According to HSE06, neutral nitrogen at an interstitial site (N_i) in Ba3SrAu4 in Im-3m (32-atom simulation cell) has a D(E) averaged from about 0.4 eV below to about 0.4 eV above EF of 0.572 states/eV per atom. According to r²SCAN, BaPt4Al6 in P-6m2 has a D(E) averaged from about 0.4 eV below to about 0.4 eV above EF of 0.338 states/eV per atom. At the r²SCAN+D3(BJ)-ATM level, the (100) surface of YPdAs in Pnma (3.5 Å film) shows an ionization energy of 2.4 eV. According to HSE06, La4P4SeS3 in Pmn21 has a calculated bandgap energy of 0.8 eV. At the LDA level, CsNiBr3 in P63/mmc shows a highest spin moment of any atom of 1.333 Bohr magnetons. At the r²SCAN level, InGaAs2 in Cmmm shows an incompressibility of 59 GPa. According to HSEsol, the (010) face of Rb2NaMnO4 in P21/m (film thickness 14.9 Å) has a magnetic moment per atom of 0.2 Bohr magnetons per atom. According to HSE06, a bromine-for-iodine substitution (BrI) in Cu2HgI4 in P-42m (1 out of 16) (remark: doubtful) has a calculated largest energy gap near the Fermi level of 1.426 eV. Experiment gives Cu2HgI4 (I-42m) a band gap of 1.96 eV (film, optical measurement).